Calculations on the (21-1) surface of La2AlRuO6 (P21/c) with r2SCAN yield a valence band maximum below the vacuum level of 4.32 eV. With r2SCAN, we obtain for interstitial H in MgHf2TiN4 (P-6m2) a binding energy Eb of one inserted H atom of -1.09 eV, an excess volume of the cell with one added H atom over the pristine cell of 2.1 Å3 and a M_tot(host cell + one H atom) − M_tot(host cell) of 0.00 μB. With r2SCAN, we obtain for Zn2SiS4 (C2221) a net magnetization of 0.00 μB/atom. Calculations on Mn(SeO3)(SeO4) (P-3) with r2SCAN+U+rVV10 yield an incompressibility of 38 GPa. With r2SCAN, we obtain for Ca3Ir4Ge13 (Pm-3n) an enthalpy of formation of -0.42 eV atom⁻¹. Experimentally, PbO (P4/nmm) has a smallest direct gap of 2.84 eV (300 K, optical absorption). Experimentally, PbO (α, P4/nmm) has a band gap of 1.96 eV (direct). With HSE06, we obtain for PbO (P63mc) a calculated smallest valence-to-conduction band separation at the same k-point of 2.37 eV and a bandgap calculated with spin–orbit coupling (SOC) of 2.01 eV. Calculations on Th2CoSi3 (P6/mmm) with r2SCAN yield a cell volume per atom of 19.8 Å^3/atom. Calculations on orthorhombic GeS (Pnma) with optB86b-vdW yield an energy barrier for interlayer sliding of 8.65 meV/Å² and a sliding energy barrier (higher value if there are two interlayer gaps) of 8.65 meV/Å². With HSE06, we obtain for BaMg3GeN4 (I4/m) a calculated band gap of 3.22 eV. Calculations on HfPd2Pt6 (Immm) with r2SCAN yield an enthalpy of formation of -0.54 eV atom⁻¹. With r2SCAN, we obtain for the (104) surface of MnFe6Co (P4/mmm) an E_surf of 2.47 J/m2. Calculations on interstitial hydrogen (H_i) in Be3Si3B2As8 (P-4) with r2SCAN+rVV10, against HSE06's band edges yield a donor ionisation energy (EC − ED) of 1.12 eV, an acceptor level above the VBM of 0.36 eV, a deepest defect transition level, from the nearer of the VBM and CBM of 0.36 eV and an E_f(H_i⁺, EF = E_VBM) of 1.75 eV. Calculations on Co2MnN3 (R3m) with r2SCAN yield a crystallographic density Dx of 6.34 g/cm^3, a signed distance to the hull of all other phases (positive above) of 129 meV/atom, an E_coh of 4.58 eV atom⁻¹ and a DOS at the Fermi level of 0.31 per eV per atom. With r2SCAN, we obtain for Zr7WB16 (P6/mmm) an incompressibility of 253 GPa. Calculations on CoVO4 (I41md) with r2SCAN+U yield a cell volume per atom of 9.2 Å^3/atom. Calculations on Sr8Ca7AuO16 (C2/m) with r2SCAN0 yield a net magnetization of 0.03 μB/atom. Calculations on the (110) surface of Ni2Cu3Al3 (Pn-3m) with RPBE yield a H adsorption energy (RPBE) of -0.23 eV. With r2SCAN, we obtain for a neutral nitrogen monovacancy (V_N) in Li8Hf3TiN8 (Pm) a vacancy-induced change in total magnetic moment of 0.99 μB. With r2SCAN+rVV10, we obtain for MgBi2 (C2/m) a cell volume per atom of 28.6 Å^3/atom. Calculations on Cs2La4Th2Ge5Se7 (P1) with r2SCAN yield a crystallographic density Dx of 5.62 g/cm^3 and an E_coh of 4.79 eV atom⁻¹. Calculations on BaFeSb2 (I4/mmm) with r2SCAN yield a max. atomic moment of 3.08 μB, a μ_0M_s of 0.00 T, a modulus of the electron spin polarization P(EF) of 0.00 % and an energetic preference for ferromagnetism over the lowest-lying alternative ordering of -296.6 meV per magnetic atom. With r2SCAN+D4, we obtain for BiSbO4(OH)2 (P1) a cell volume per atom of 11.8 Å^3/atom. With r2SCAN, we obtain for the (0001) surface of Ba3La2Bi3 (P63/mcm) a r2SCAN molecular adsorption energy of CH4 of -0.14 eV. Calculations on Bi2NiPd4Te4 (P3m1) with r2SCAN yield a cell volume per atom of 22.5 Å^3/atom. Calculations on HgCd2ZnSe4 (I-42m) with HSE06 yield a calculated smallest valence-to-conduction band separation at the same k-point of 1.18 eV, a bandgap calculated with spin–orbit coupling (SOC) of 1.05 eV, a crystallographic density Dx of 6.09 g/cm^3 and a signed distance to the hull of all other phases (positive above) of 7 meV/atom. In the lab, PdSe (P42/m) shows a density of 7.8 g/cm³. Calculations on PdSe (P42/m) with r2SCAN yield a crystallographic density Dx of 7.68 g/cm^3, a signed distance to the hull of all other phases (positive above) of -22 meV/atom, an E_coh of 3.70 eV atom⁻¹ and a DOS at the Fermi level of 0.05 per eV per atom. With PBEsol against the same mixture relaxed again, we obtain for FeCo2Si3 (Cmmm) (compare: mixture) a ΔE vs. competing-phase mixture (PBEsol) of 140 meV/atom. Calculations on Ca3TbAu2As4 (R-3m) with r2SCAN yield an enthalpy of formation of -1.20 eV atom⁻¹. Calculations on the (101) surface of Na4Bi2S (I4/mmm) with RPBE (remark: relaxed again to a volume 9% larger than its try's) yield an O adsorption energy (RPBE) of -0.03 eV, a CO adsorption energy using the revised PBE functional of Hammer, Hansen and Nørskov of -0.14 eV and a relative adsorption energy Ead(O) − Ead(CO) at the RPBE level of 0.12 eV. Calculations on Ni3Pt2 (R-3m) with r2SCAN yield an enthalpy of formation of 0.00 eV atom⁻¹. Calculations on the (10-12) surface of SrBi2O6 (P-31m) with r2SCAN yield an E_surf of 1.03 J/m2. With r2SCAN, we obtain for Cu3NbO4 (I-42m) a net magnetization of 0.00 μB/atom.